Calculated properties

Within SG4, CrPt₂ (Immm) (remark: not the ground state; doubtful; without LO-TO splitting) is found to have a highest zone-center phonon frequency of 212 cm⁻¹.
Within PET-MAD-S 1.6 (machine-learned potential), silicon carbide (Cm) is found to have a volume of 10.5 Å³ per atom. Experiment gives SiC (R3m) a volume of 10.33 Å³/atom (diffraction).
Within optB88-vdW, V₆MoW₃ (Amm2) (remark: doubtful: it includes the strain energy of another functional's geometry) is found to have an energy of mixing from V3W2 and V3Mo2 in the I4/mmm structure of 0.862 meV/atom.
Within GW (G0W0@r2SCAN), Cd2OS (Cm) is found to have a calculated band gap of 1.11 eV.
Within MS2, AgZn₅ (P6̄2m) is found to have a density of states within about 0.4 eV of the Fermi level of 0.180 states/eV per atom.
Within PET-MAD-S 1.6 (machine-learned potential), Ga₃Sb₂ (P3̄m1) is found to have a formation energy of 0.07 eV per atom.
Within HSE06 hybrid DFT, Sn₄PbGeSi₂ (Cm) (+3% (001) biaxial strain) is found to have a volume of 30.9 Å³ per atom.
Within HISS, iron trigallide (P4₂/mnm) (at the lattice parameters of OsGa₃) is found to have a calculated smallest direct gap of 1.282 eV.
BaZnIn₃ (I4mm) was studied in PET-OMat-S (machine-learned potential) (remark: without LO-TO splitting), where its highest zone-center phonon frequency equals 152 cm⁻¹.
Within PBEsol+SOC, Os2AlInO8 (P-1) is found to have a net magnetic moment of 0.06 μB per atom.
Within r2SCAN meta-GGA, Cd₂HgZn₃S₆ (P3m1) (+2% (101̄0) biaxial strain) (remark: doubtful) is found to have a mean electronic relative permittivity of 6.007 and a long-wavelength refractive index (mean over directions) of 2.451.
Ti₃MoCu₂ (P4/mmm) was studied in HSE06 hybrid DFT (remark: doubtful: it includes the strain energy of another functional's geometry), where its formation energy equals -0.02 eV per atom.
CdHgSe₂ (Cm) (under biaxial strain of +1.5% in the (001) plane, other dimensions fixed) was studied in r2SCAN meta-GGA, where its mean distance to the nearest neighbour equals 2.686 Å, its shortest distance from Cd to its first shell of neighbours equals 2.678 Å and its longest distance from Cd to its first shell of neighbours equals 2.691 Å.
Within HSEsol, WMoN (Imma) is found to have a volume of 11.7 Å³ per atom.
SrCaMgPAs (Cmc2₁) was studied in DFT (PBEsol), where its volume equals 25.2 Å³ per atom.
Si₃Ge₂Sn (Imm2) was studied in PET-OMat-S (machine-learned potential), where its volume equals 23.8 Å³ per atom.
Sr₆Ag₃AlSn₂ (C2) ([001] axis strained uniaxially by +1%) was studied in r2SCAN meta-GGA, where its density of states within about 0.4 eV of the Fermi level equals 0.649 states/eV per atom, its energy relative to the unstrained cell equals 0.514 meV/atom and its uniaxial stress, positive in tension equals 0.418 GPa.
Within rVV10, MgAt₂ (P4₂/nmc) is found to have a calculated smallest direct gap of 1.806 eV.
Within AM05, β-strontium cyanamide (strained +1.8% in shear between [112̄0] and [0001]) is found to have a calculated band gap of 3.39 eV.
Within HISS, NaMoAl2F6 (Fm-3m) (on the lattice of NaMoTl2F6) is found to have a lowest optical phonon at the zone centre (negative if imaginary) of -129.2 cm⁻¹.
Within HSE06 hybrid DFT, Al₂SbAs (P4/mmm) is found to have a density of states within about 0.4 eV of the Fermi level of 0.385 states/eV per atom and a highest zone-centre vibration of the computed cell of 268.3 cm⁻¹.
Within HSE06 hybrid DFT, NbPd₆Sb (P4/mmm) is found to have a density of states within about 0.2 eV of the Fermi level of 0.390 states/eV per atom.
Li₂PdO₂ (Immm) was studied in r2SCAN meta-GGA, where its density equals 4.909 g/cm³, its mean distance to the nearest neighbour equals 1.950 Å, its lattice constant a equals 2.991 Å, its lattice constant b equals 3.742 Å, its lattice constant c equals 9.205 Å and its mean distance from the Pd site to its 4 nearest neighbours equals 2.041 Å. Experiment gives Li2PdO2 (Immm) a density of 4.85 g/cm³ (Li2CuO2 type, single crystal, X-ray density, single-crystal X-ray diffraction) and a = 2.975, b = 3.74, c = 9.354 Å (diffraction, on the paper's own axes).
Cs₂GeCl₅I (I4mm) (-0.75% (110) biaxial strain) was studied in HSE06 hybrid DFT, where its calculated smallest direct gap equals 2.155 eV.
Within LDA+U, EuAs₂O₄I (P4/mmm) is found to have a volume of 15.0 Å³ per atom.
Within MACE-MPA-0 (machine-learned potential), CdB₂ZrS₃O₃ (P1) is found to have a formation energy of -1.64 eV per atom.
Within PET-OMAD-S (machine-learned potential), Sc3AlB8 (P6/mmm) is found to have an elastic Debye temperature of 1058 K.
Ge4PbC3 (P3m1) (on the lattice of Ge4SnC3) was studied in GFN1-xTB (tight binding), where its lowest optical phonon at the zone centre (negative if imaginary) equals 37.53 cm⁻¹.
Mn₂C (Pnnm) was studied in HISS (remark: doubtful), where its net magnetic moment equals 2.07 μB per atom.
brownmillerite-type dicalcium aluminate was studied in SevenNet-l3i5 (machine-learned potential), where its formation energy equals -3.03 eV per atom. Experiment gives Ca2Al2O5 (phase not stated) a formation enthalpy of -704 kcal/mol (298 K).
CuAgTe₄O₁₀ (P1̄) was studied in rVV10, where its formation energy equals -0.94 eV per atom.
CsNa2P (Pmmn) was studied in AM05, where its formation energy equals -0.24 eV per atom.